DFT results

Task: estimate the r2SCAN result for tetragonal Ta11Pt4 in P42/mnm.
Answer: degree of elongation of the equilibrium particle shape 1.01, equilibrium crystal shape (ECS) flatness 1, dominant facet family's share of the equilibrium crystal shape (ECS) area 25.7 %, Wulff-shape surface energy Σγ_hkl A_hkl/ΣA_hkl 2.84 J m⁻², 5 nm particle formation energy -0.100 eV atom⁻¹ and sphericity Ψ of the equilibrium particle shape 0.98

Q: What does r2SCAN give for hexagonal ZnSc4N3 in P63/mmc?
A: The rigidity modulus is 75 GPa and the Young's modulus is 191 GPa.

Q: What does r²SCAN+rVV10 give for monoclinic AuSe2 in P21/m?
A: The degree of elongation of the equilibrium particle shape is 1.17, the equilibrium crystal shape (ECS) flatness is 1.64, the dominant facet family's share of the equilibrium crystal shape (ECS) area is 27 %, the Wulff-shape surface energy Σγ_hkl A_hkl/ΣA_hkl is 0.471 J m⁻², the 5 nm particle formation energy is 0.045 eV atom⁻¹ and the sphericity Ψ of the equilibrium particle shape is 0.89.

Task: estimate the r2SCAN result for Ca4(CN2)N2 in Pnma.
Answer: formation energy -1.01 eV atom⁻¹

Q: What does r2SCAN give for tetragonal Fe3Co in P4/mmm?
A: The degree of elongation of the equilibrium particle shape is 1.003, the equilibrium crystal shape (ECS) flatness is 1, the Wulff-shape surface energy Σγ_hkl A_hkl/ΣA_hkl is 2.75 J m⁻², the 5 nm particle formation energy is 0.115 eV atom⁻¹ and the sphericity Ψ of the equilibrium particle shape is 0.98.

Q: What does r²SCAN+rVV10 give for monoclinic BN4S4F3 in P21/c?
A: The atomic volume is 15.3 Å^3/atom.
Experimentally, it has a volume of 16.53 Å³/atom (diffraction).

Q: What does HSE06 give for SrMgF4 in Cmc21?
A: The computed smallest valence-to-conduction band separation at the same k-point is 9.23 eV.

Q: What does r2SCAN give for the (001) surface of Tb2Ta2C3 in C2/m (remark: on the C side of (001), N next to Tb, H to C and Tb)?
A: The DFT-r2SCAN reaction barrier for NH3 dissociation from the adsorbed molecular precursor is 0.48 eV and the TS energy for NH3 bond scission calculated with the r2SCAN meta-GGA is -0.437 eV.

Task: estimate the r2SCAN result for ScAgGe in P-62m.
Answer: magnetic moment 0.00 Bohr magnetons per atom

Q: What does r²SCAN (on a learned potential's structures, which DFT didn't relax again where its forces were small, with any size correction from that potential's own relaxations) give for Ga2TiO5 in Pnnm (ion: H, by: interstitial, directions: 1)?
A: The hydrogen interstitial migration energy along the most favorable pathway is 1.016 eV.

Q: What does the study of a defect in DD-RSH-CAM (with r²SCAN's lattice and size correction) give for F in an interstitial position in pyrochlore Sc2Si2O7 in Fd-3m?
A: The donor level below the CBM (DD-RSH-CAM) is 4.36 eV, the DD-RSH-CAM acceptor transition level of the defect relative to the valence band maximum is 2.86 eV and the DD-RSH-CAM depth of the defect's deepest level from the nearer band edge is 2.86 eV.

Q: What does RPBE give for the (151) face of orthorhombic FeNi4 in Cmmm (slab: large)?
A: The oxygen adsorption energy calculated with the RPBE functional is 0.074 eV.

Task: estimate the r²SCAN, from the Fermi surface result for hexagonal LaCo3Ga2 in P6/mmm.
Answer: average plasma frequency ω_p 1.94 eV

Task: estimate the r2SCAN result for rhombohedral BaCa2(AsO4)2 in R-3.
Answer: formation energy -2.49 eV atom⁻¹

Task: estimate the r2SCAN result for the (10-10) face of hexagonal SrPd3Zn2 in P6/mmm.
Answer: surface energy per unit area 1.20 J m⁻²

Q: What does DD-RSH-CAM with spin-orbit coupling give for GaSi3C3N in Pm?
A: The computed DD-RSH-CAM E_g(min. direct) − E_g(fundamental) is 0.66 eV.